Simulation summary

When AgAuSe [Pbcm] is calculated with r2SCAN+rVV10, the mean atomic volume is 22.9 Å^3/atom. When Ba2ZnAlSi2 [P-6m2] is calculated with r2SCAN meta-GGA, the mean atomic volume is 27.4 Å^3/atom. We ran r2SCAN meta-GGA on Ca2Fe3O8 [C2] and found that its mean atomic volume is 11.8 Å^3/atom. When tetragonal ScTl3F6 [P4/mnc, no. 128] is calculated with r2SCAN meta-GGA, the mean atomic volume is 18.9 Å^3/atom. We ran DFT (PBE) on alpha-yttrium dicarbide and found that its mean atomic volume is 14.0 Å^3/atom. Experimentally, it has a volume of 13.95 Å³/atom (diffraction). When orthorhombic Co2CuS3 [C222_1, no. 20] is calculated with r2SCAN meta-GGA, the mean atomic volume is 17.3 Å^3/atom. When monoclinic BeCaPN3 [Cc, no. 9] is calculated with r2SCAN meta-GGA, the mean atomic volume is 10.1 Å^3/atom. When cubic InCs2SbI6 [Fm-3m, no. 225] is calculated with r2SCAN+rVV10, the mean atomic volume is 46.3 Å^3/atom. We ran r2SCAN meta-GGA on orthorhombic Na2CsBO3 [Pmmn, no. 59] and found that its mean atomic volume is 14.4 Å^3/atom. When it is measured, the volume is 14.52 Å³/atom (diffraction). When monoclinic Pa2MnO6 [C2/c, no. 15] is calculated with r2SCAN+U, the mean atomic volume is 12.6 Å^3/atom. We ran r2SCAN meta-GGA on tetragonal Mn3SiN4 [I-4m2, no. 119] and found that its mean atomic volume is 10.2 Å^3/atom. When BaYO(BO3) [P-6m2] is calculated with r2SCAN meta-GGA, the mean atomic volume is 14.3 Å^3/atom. When trigonal Pd4SbTe7 [P3m1, no. 156] is calculated with vdW-DF-cx, the mean atomic volume is 24.1 Å^3/atom. When monoclinic cesium ozonide [P2_1/m, no. 11] is calculated with r2SCAN meta-GGA, the mean atomic volume is 20.3 Å^3/atom. We ran r2SCAN meta-GGA on Rb4Pb4Sn5 [I4mm] and found that its mean atomic volume is 42.6 Å^3/atom. When BaSiO3 [Pbcm] is calculated with r2SCAN+rVV10, the mean atomic volume is 14.2 Å^3/atom. We ran r2SCAN meta-GGA on cubic SnLa3C [Pm-3m, no. 221] and found that its mean atomic volume is 28.5 Å^3/atom. When Si9Sb [R3m] is calculated with r2SCAN+rVV10, the mean atomic volume is 21.6 Å^3/atom. When monoclinic CrAlNaF6 [Pc, no. 7] is calculated with DFT (PBEsol), the mean atomic volume is 11.8 Å^3/atom. When rhombohedral NiMnB2O6 [R-3, no. 148] is calculated with r2SCAN meta-GGA, the mean atomic volume is 8.5 Å^3/atom. When trigonal Fe3VSi2 [P-3m1, no. 164] is calculated with r2SCAN meta-GGA, the mean atomic volume is 10.8 Å^3/atom. When LuOF [R-3m] is calculated with HSE06 hybrid DFT, the mean atomic volume is 12.5 Å^3/atom. We ran r2SCAN+U on Cs2CrI2Cl4 [I4/mmm] and found that its mean atomic volume is 33.4 Å^3/atom. We ran r2SCAN+rVV10 on monoclinic CdCuBr3 [Cc, no. 9] and found that its mean atomic volume is 27.6 Å^3/atom.